ordered AlTe$_{0.5}$Se$_{0.25}$S$_{0.25}$ in R3m by r²SCAN+rVV10 -> hole mass (harmonic mean over directions) 0.465 m_e
Gd2B3C2 in Cmmm by HSEsol -> computed band gap 0.00 eV
Ca$_2$CuAgCoO$_2$S$_2$ in I$\bar{4}$m2 by DFT-LDA -> density of states within about 0.2 eV of the Fermi level 0.473 states/eV per atom, spin polarisation near the Fermi level -73.70 %, largest spin moment on one atom 1.512 μB
VOCl (vanadium(III) oxychloride), two-dimensional (2D) nanosheet by DFT (PBEsol) -> work function 5.25 eV
TiMo$_2$S$_6$ in P$\bar{3}$1m, keeping the TiSn$_2$S$_6$ lattice by rev-vdW-DF2 -> net moment 0.12 μB/atom
InCuS in Pnma by MACE-MPA-0 (machine-learned potential) (remark: doubtful: it relaxed to a cell whose proportions differ from the given one's by over 8%) -> volume 20.0 Å³/atom
CH$_4$N$_2$Se in Pmc2$_1$, applied [100]–[001] shear of +1.8% by HSE06+BSE -> binding energy of the lowest direct exciton 1.040 eV, energy of the lowest bright exciton 3.401 eV, refractive index at 589 nm with excitons 2.049
Mn$_2$Au$_4$Zn$_3$ in C2/m by hybrid DFT (HSE06) -> energy of formation -0.27 eV/atom
KB$_2$BiO$_6$ in R$\bar{3}$ by optB88-vdW -> bulk modulus 55 GPa
YSc$_2$Al$_2$N$_5$ in I4/mmm by DFT (r2SCAN) -> hole mass (harmonic mean over directions) 0.357 m_e
Ir$_3$RuO$_8$ in R$\bar{3}$ by PBEsol+DMFT -> largest lasting moment of a d shell in the paramagnet 0.411 μB, largest instantaneous moment of a d shell 1.518 μB, mass enhancement of the quasiparticles 1.123
CaTiF$_6$ (calcium hexafluorotitanate) in Fm$\bar{3}$m, +1% biaxial strain parallel to (001) by hybrid DFT (HSE06) (remark: doubtful) -> mean electron mass 4.89 m_e
Pd$_3$Ga in Pm$\bar{3}$m by DFT (r2SCAN) -> density of states within about 0.2 eV of the Fermi level 0.830 states/eV per atom, mean Fermi velocity 3.471 10⁵ m/s, shear modulus (Hill average) 46.10 GPa, Young's modulus (Hill average) 127.3 GPa, elastic constant C11 209.6 GPa, elastic constant C12 162.7 GPa
W$_2$CrTe$_4$Se$_2$ in P3m1 by DFT (r2SCAN) (remark: doubtful: it includes the strain energy of another functional's geometry) -> energy of formation -0.20 eV/atom
ordered Ti$_{1.5}$Hf$_{1.5}$V in Immm by MACE-MPA-0 (machine-learned potential) -> bulk modulus 95 GPa
IrO3 in R-3c, +1% biaxial strain in the (11-20) plane by DFT (PBEsol) -> volume 10.8 Å³/atom
C$_{16}$H$_8$F$_2$N$_2$Se$_2$ in P2$_1$/c by rVV10 -> mean distance from the Se site to its first shell of neighbours 1.891 Å
K2PbCd2Te4 in C2/m, +1% uniaxial strain along [100] by hybrid DFT (HSE06) -> longest distance from Pb to its first shell of neighbours 3.825 Å, mean transverse strain -0.168 %
α′-gallium(III) sulfide in Cc by DFT (r2SCAN) -> mean electron mass 0.28 m_e
YSc$_3$Pd$_8$Cu$_4$ in Immm by WC -> density of states within about 0.4 eV of the Fermi level 0.327 states/eV per atom
GaAlAs2 in C2/m, on the lattice of GaAlP2 by DFT (r2SCAN) -> shear modulus (Hill average) 45.04 GPa, Young's modulus (Hill average) 119.3 GPa, Poisson's ratio (Hill average) 0.324, longitudinal speed of sound in a polycrystal 5.914 km/s, transverse speed of sound in a polycrystal 3.016 km/s
CrPt$_3$ in I4/mmm, all spins aligned parallel by TM -> volume 14.4 Å³/atom; vs experimental value: CrPt3 (Pm-3m): volume = 14.52 Å³/atom (diffraction)
Cr2Co3Sn2 in R3m by DFT (r2SCAN) (remark: doubtful) -> density of states within about 0.2 eV of the Fermi level 0.978 states/eV per atom, spin polarisation near the Fermi level 74.95 %, largest spin moment on one atom 3.079 μB
GeAs$_2$Te$_4$ in R$\bar{3}$m, +2% uniaxial deformation along [11$\bar{2}$0] by rev-vdW-DF2 -> mean transverse strain -0.663 %